First-principles data

Task: estimate the DFT-PBEsol result for GeSiO4 (Cmmm, No. 65) (constrained to the SnSiO4 lattice).
Answer: computed energy band gap 1.09 eV

Q: What does DFT-r2SCAN give for ZrTiNb2N4 (R3m, No. 160)?
A: The computed energy band gap is 0.00 eV.

Q: What does vdW-DF2 give for SrNiSnH (P4/nmm)?
A: The computed energy band gap is 0.00 eV.

Measurements on Sn3N4 (Fd-3m) find a band gap of 1.6 eV (powder, soft X-ray absorption and emission spectroscopy).
Q: What does TPSS give for Sn3N4 (I-43d, No. 220)?
A: The computed energy band gap is 0.32 eV.

Task: estimate the BLYP result for SrSc2TiO6 (R32).
Answer: computed energy band gap 2.15 eV

Q: What does GW (G0W0@PBEsol) give for cubic CaZrO3 (Pm-3m)?
A: The computed energy band gap is 5.04 eV.

Q: What does DFT (LDA) give for Zr3AlN (Cmcm)?
A: The computed energy band gap is 0.00 eV.

Q: What does DFT-PBEsol give for NiW (Pmm2, No. 25)?
A: The computed energy band gap is 0.00 eV.

Task: estimate the HSE03 result for Cd8Se3Te5 (Pm, No. 6) ([010] axis strained uniaxially by -3.6%).
Answer: computed energy band gap 0.78 eV

Task: estimate the DFT-HSE06 result for HfZr2TiO8 (Amm2, No. 38).
Answer: computed energy band gap 4.35 eV

Task: estimate the DFT-PBE result for VNiAu (Imm2, No. 44).
Answer: computed energy band gap 0.00 eV

Task: estimate the DFT-HSE06 result for HfSi2O6 (C2, No. 5).
Answer: computed energy band gap 6.72 eV

Task: estimate the PBE0@PBE result for AlB2N3 (Fmm2, No. 42) (external pressure of 2 GPa).
Answer: computed energy band gap 4.54 eV

Measurements on unstrained InGaS3 (P61) find a band gap of 2.73 eV (imaging spectroscopic ellipsometry).
Task: estimate the SCAN result for InGaS3 (R3c, No. 161) (-3% equibiaxial strain in (0001)).
Answer: computed energy band gap 0.82 eV

Q: What does DFT-PBEsol give for In2Al5As7 (I-4m2) (-3% biaxial strain in the (110) plane)?
A: The computed energy band gap is 0.94 eV.

Q: What does DFT-PBEsol give for Ru6Ge2Si (P-6, No. 174)?
A: The computed energy band gap is 0.00 eV.